First-principles data

TiSi2-type RuAl₂; r²SCAN; lattice parameter a 4.704 Å; lattice parameter b 7.977 Å; unit-cell parameter c 8.782 Å; calculated density 6.250 g/cc; average nearest-neighbor distance 2.569 Å; vs observed: a = 8.011, b = 4.716, c = 8.788 Å (orthorhombic TiSi2 type, ceramic, powder XRD, on the paper's own axes), density 6.206 g/cm³ (X-ray)
SnPtSe₄ (Imma, orthorhombic); r²SCAN; lattice parameter a 7.501 Å; lattice parameter b 7.697 Å; unit-cell parameter c 10.63 Å; calculated density 6.816 g/cc; average nearest-neighbor distance 2.554 Å
CdHfN₂ (R-3m, rhombohedral); r²SCAN; lattice parameter a 3.286 Å; unit-cell parameter c 16.27 Å; calculated density 10.45 g/cc; average nearest-neighbor distance 2.276 Å
ordered Cd₀.₇₅Zn₀.₂₅S₀.₅Te₀.₅ (P3m1, trigonal), under 1.5 GPa; HSE; lattice parameter a 4.280 Å; unit-cell parameter c 14.05 Å; calculated density 5.378 g/cc; average nearest-neighbor distance 2.529 Å; shortest Te–neighbor distance in the first coordination shell 2.636 Å; longest Te bond length in the first coordination shell 2.814 Å
Mg3ZnO4 (Cmmm), +1.2% biaxial strain in the (001) plane; r²SCAN; lattice parameter a 6.030 Å; lattice parameter b 8.532 Å; unit-cell parameter c 2.966 Å; calculated density 4.402 g/cc; average nearest-neighbor distance 2.107 Å; shortest Mg–neighbor distance in the first coordination shell 2.092 Å
SnHfSiGeO₇ (P1, triclinic); r²SCAN; lattice parameter a 4.751 Å; lattice parameter b 5.593 Å; unit-cell parameter c 5.629 Å; calculated density 5.874 g/cc; average nearest-neighbor distance 1.765 Å; shortest O–neighbor distance in the first coordination shell 1.628 Å
LaBi2O4I (P4/mmm); r²SCAN; lattice parameter a 4.008 Å; unit-cell parameter c 9.791 Å; calculated density 7.894 g/cc; average nearest-neighbor distance 2.469 Å; vs observed: a = 4.001, c = 9.656 Å (diffraction)
Ba2CuO3 (Immm), -0.75% biaxial strain in the (001) plane; r²SCAN; lattice parameter a 3.773 Å; lattice parameter b 4.086 Å; unit-cell parameter c 13.12 Å; calculated density 6.339 g/cc; average nearest-neighbor distance 2.195 Å; shortest O–neighbor distance in the first coordination shell 1.920 Å